Computed values

GGA-PBEsol predicts that a sheet of Ga3TeSeS has an electron affinity (EA) of 4.1 eV.
GGA-PBEsol predicts that a neutral aluminum monovacancy (site 1 of 3) in Ga₃Al₃PSb₅ (space group P3m1, trigonal) (36-atom supercell, referenced to the pure elements) (remark: doubtful: it includes the strain energy of another functional's geometry) has an E_form of 1.8 eV.
GGA-PBE gives Ni substituting for Li in antifluorite Li2S (space group Fm-3m) (1 in 32) a net spin magnetisation per cell of 0.999 μ_B and a maximum site-projected spin moment of 0.838 μ_B.
SevenNet-0 (machine-learned potential) predicts that BiAsO₄ (space group I4₁/a, tetragonal) has an atomic volume of 13 Å3/atom. In the lab, it shows a volume of 12.58 Å³/atom (diffraction).
PBE0@PBE predicts that the (001) surface of alpha-cristobalite GeO2 (space group P41212) (7.2 Å film) has a theoretical E_g^dir of 4.829 eV. As measured, bulk GeO2 (rutile, P42/mnm) has a band gap of 4.6 eV.
PBE+D3(BJ) predicts that lithium on the tin site in alpha-SnO (1/16 substitution) has an electronic density of states near the Fermi level (within about 0.4 eV) of 0.093 states/eV per atom.
SevenNet-l3i5 (machine-learned potential) gives Mo2CuNiAl8 (space group P4/mmm) a compression modulus of 112 GPa.
GGA-PBEsol gives neutral antisite germanium on the silicon sublattice (next to 4 C) in GeSi₂C₂Sn (space group P3m1, trigonal) (periodic cell with 24 atoms) an electronic density of states near the Fermi level (within about 0.4 eV) of 0.118 states/eV per atom.